First-principles data

* CuSn5O6 in Cm: MACE-MPA-0 (machine-learned potential) modulus of rigidity (Hill average) 9.74 GPa, modulus of elasticity (Hill average) 26.19 GPa, Poisson's ratio (Voigt–Reuss–Hill average) 0.344, polycrystalline longitudinal sound velocity 2.793 km/s, vt (polycrystal) 1.362 km/s, Debye temperature from elastic constants 168.3 K
* PdPtCl4 in Pc: PBEsol modulus of rigidity (Hill average) 4.49 GPa, modulus of elasticity (Hill average) 11.53 GPa, Poisson's ratio (Voigt–Reuss–Hill average) 0.285, polycrystalline longitudinal sound velocity 1.714 km/s, vt (polycrystal) 0.940 km/s
* SnZnS2 in Pm: LDA modulus of rigidity (Hill average) 20.13 GPa, modulus of elasticity (Hill average) 49.92 GPa, Poisson's ratio (Voigt–Reuss–Hill average) 0.240
* CdHgSe2 in Cm, #8: PBEsol modulus of rigidity (Hill average) 14.60 GPa, modulus of elasticity (Hill average) 40.03 GPa, Poisson's ratio (Voigt–Reuss–Hill average) 0.371, polycrystalline longitudinal sound velocity 3.220 km/s, vt (polycrystal) 1.459 km/s, Debye temperature from elastic constants 160.3 K
* NbN in Fm-3m: SevenNet-l3i5 (machine-learned potential) modulus of rigidity (Hill average) 49.77 GPa, modulus of elasticity (Hill average) 141.5 GPa, elastic stiffness coefficient c11 523.4 GPa, elastic stiffness coefficient c12 190.6 GPa, elastic stiffness coefficient c44 15.19 GPa, Poisson's ratio (Voigt–Reuss–Hill average) 0.422 [measured: shear modulus 165 GPa (Voigt average of elastic constants measured by neutron scattering), Young's modulus 400 GPa (sound velocity), C11 608 GPa (295 K, neutron scattering), C12 134 GPa (295 K, neutron scattering), C44 117 GPa (295 K, neutron scattering), Poisson's ratio 0.26 (sound velocity)]
* HgZnS2 in P3m1: Stillinger-Weber (force field) modulus of rigidity (Hill average) 28.11 GPa, modulus of elasticity (Hill average) 76.04 GPa, elastic stiffness coefficient c11 129.8 GPa, elastic stiffness coefficient c12 67.04 GPa, elastic stiffness coefficient c13 63.05 GPa, elastic stiffness coefficient c33 128.6 GPa
* CaZrC4 in P-1, P-1 order with 50% unlike pairs: PET-OMat-S (machine-learned potential) modulus of rigidity (Hill average) 44.58 GPa, modulus of elasticity (Hill average) 116.7 GPa, highest Gamma-point phonon wavenumber of the calculated cell 1644 cm⁻¹, configurational energy (C2/m ordering taken as zero) -0.468 meV/atom, Poisson's ratio (Voigt–Reuss–Hill average) 0.309, polycrystalline longitudinal sound velocity 6.522 km/s
* Hg4SeTe3 in R3m: Stillinger-Weber (force field) modulus of rigidity (Hill average) 15.23 GPa, modulus of elasticity (Hill average) 41.00 GPa, elastic stiffness coefficient c11 66.84 GPa, elastic stiffness coefficient c12 34.56 GPa, elastic stiffness coefficient c13 31.90 GPa, elastic stiffness coefficient c33 68.97 GPa
* CoTaTi in P3m1, #156: MACE-MPA-0 (machine-learned potential) modulus of rigidity (Hill average) 30.74 GPa, modulus of elasticity (Hill average) 86.32 GPa, elastic stiffness coefficient c11 190.9 GPa, elastic stiffness coefficient c12 158.0 GPa, elastic stiffness coefficient c13 117.7 GPa, elastic stiffness coefficient c33 188.5 GPa
* CoIrRuTa in Pmmm, #47: MACE-MPA-0 (machine-learned potential) modulus of rigidity (Hill average) 145.4 GPa, modulus of elasticity (Hill average) 375.2 GPa, Poisson's ratio (Voigt–Reuss–Hill average) 0.290, polycrystalline longitudinal sound velocity 5.601 km/s, vt (polycrystal) 3.045 km/s, Debye temperature from elastic constants 418.5 K
* CsI3Pb in Pm-3m, #221: MACE-MPA-0 (machine-learned potential) modulus of rigidity (Hill average) 7.00 GPa, modulus of elasticity (Hill average) 18.34 GPa, elastic stiffness coefficient c11 36.16 GPa, elastic stiffness coefficient c12 5.95 GPa, elastic stiffness coefficient c44 3.94 GPa, Poisson's ratio (Voigt–Reuss–Hill average) 0.309
* GaAlBN3 in P3m1: PET-MAD-S 1.6 (machine-learned potential) modulus of rigidity (Hill average) 101.5 GPa, modulus of elasticity (Hill average) 265.4 GPa, elastic stiffness coefficient c11 342.0 GPa, elastic stiffness coefficient c12 194.0 GPa, elastic stiffness coefficient c13 108.6 GPa, elastic stiffness coefficient c33 587.5 GPa
* BiSbSeTe2 in Pm, #6: PET-OMAD-S+D3(BJ) (machine-learned potential) modulus of rigidity (Hill average) 19.52 GPa, modulus of elasticity (Hill average) 50.89 GPa
* Hg2S3Zn in P3m1, #156, on the lattice of Cd2ZnS3: MACE-MPA-0 (machine-learned potential) modulus of rigidity (Hill average) 16.90 GPa, modulus of elasticity (Hill average) 46.26 GPa, elastic stiffness coefficient c11 83.77 GPa, elastic stiffness coefficient c12 43.92 GPa, elastic stiffness coefficient c13 42.39 GPa, elastic stiffness coefficient c33 104.1 GPa
* Ga2N6ScY3 in Cm, #8: PET-MAD-S 1.6 (machine-learned potential) modulus of rigidity (Hill average) 45.19 GPa, modulus of elasticity (Hill average) 121.8 GPa, Poisson's ratio (Voigt–Reuss–Hill average) 0.347, polycrystalline longitudinal sound velocity 6.246 km/s, vt (polycrystal) 3.022 km/s, Debye temperature from elastic constants 410.3 K
* ErVC2 in R-3m: SevenNet-0 (machine-learned potential) modulus of rigidity (Hill average) 84.55 GPa, modulus of elasticity (Hill average) 221.4 GPa, elastic stiffness coefficient c11 293.5 GPa, elastic stiffness coefficient c12 117.2 GPa, elastic stiffness coefficient c13 145.0 GPa, elastic stiffness coefficient c33 356.6 GPa
* NaLiAl2O4 in C2221: MACE-MPA-0 (machine-learned potential) modulus of rigidity (Hill average) 46.32 GPa, modulus of elasticity (Hill average) 116.9 GPa, Poisson's ratio (Voigt–Reuss–Hill average) 0.262, polycrystalline longitudinal sound velocity 7.510 km/s, vt (polycrystal) 4.264 km/s, Debye temperature from elastic constants 615.6 K
* cubic O3SrTi in Pm-3m, #221: LAK modulus of rigidity (Hill average) 111.8 GPa, modulus of elasticity (Hill average) 277.5 GPa, elastic stiffness coefficient c11 333.7 GPa, elastic stiffness coefficient c12 101.4 GPa, elastic stiffness coefficient c44 108.9 GPa [measured: shear modulus 115 GPa, Young's modulus 267 GPa, C11 318.1 GPa (cubic, single crystal), C12 103 GPa (cubic, single crystal, 298 K, adiabatic), C44 121.5 GPa (single crystal, 300 K)]
* Al3PSb2 in P3m1, on the lattice of Al3AsSb2: PBEsol modulus of rigidity (Hill average) 30.17 GPa, modulus of elasticity (Hill average) 75.91 GPa, elastic stiffness coefficient c11 94.07 GPa, elastic stiffness coefficient c12 34.78 GPa, elastic stiffness coefficient c13 24.65 GPa, elastic stiffness coefficient c33 115.1 GPa
* Si: PBE modulus of rigidity (Hill average) 63.62 GPa, modulus of elasticity (Hill average) 154.3 GPa, elastic stiffness coefficient c11 154.8 GPa, elastic stiffness coefficient c12 56.74 GPa, elastic stiffness coefficient c44 75.75 GPa [measured: shear modulus 66.2 GPa, Young's modulus 160 GPa (roughly), C11 165.6 GPa (cubic, single crystal), C12 64 GPa (single crystal, 300 K), C44 79.6 GPa (cubic, single crystal, 298 K)]
* Ag3Ni3Sn2 in Pm, #6: MACE-MPA-0 (machine-learned potential) modulus of rigidity (Hill average) 23.18 GPa, modulus of elasticity (Hill average) 63.29 GPa
* Al2O3 in R3m, #160: rigid-ion Morse (force field) modulus of rigidity (Hill average) 94.36 GPa, modulus of elasticity (Hill average) 250.9 GPa, ΔE (vs. C2/m phase) 88.31 meV/atom, Poisson's ratio (Voigt–Reuss–Hill average) 0.330, polycrystalline longitudinal sound velocity 9.819 km/s, vt (polycrystal) 4.948 km/s [measured: Al2O3 (R-3c): longitudinal speed of sound 10.845 km/s (polycrystal, 298 K, sintered, ultrasonic interference); Al2O3 (phase not stated): shear modulus 160 GPa (298 K), Young's modulus 390 GPa (filament); Al2O3 (α (corundum), R-3c): Poisson's ratio 0.22 (293 K); Al2O3 (α-corundum structure, R-3c): transverse speed of sound 6.37 km/s (polycrystal, bulk density 3.972 g/cm3)]
* PtSTe in F-43m, #216: r2SCAN modulus of rigidity (Hill average) 25.19 GPa, modulus of elasticity (Hill average) 64.84 GPa, elastic stiffness coefficient c11 74.35 GPa, elastic stiffness coefficient c12 38.89 GPa, elastic stiffness coefficient c44 31.87 GPa
* Ir2Cu3Al3 in P-6m2: PET-OMAD-S (machine-learned potential) modulus of rigidity (Hill average) 40.01 GPa, modulus of elasticity (Hill average) 110.9 GPa, elastic stiffness coefficient c11 250.5 GPa, elastic stiffness coefficient c12 174.2 GPa, elastic stiffness coefficient c13 80.60 GPa, elastic stiffness coefficient c33 288.8 GPa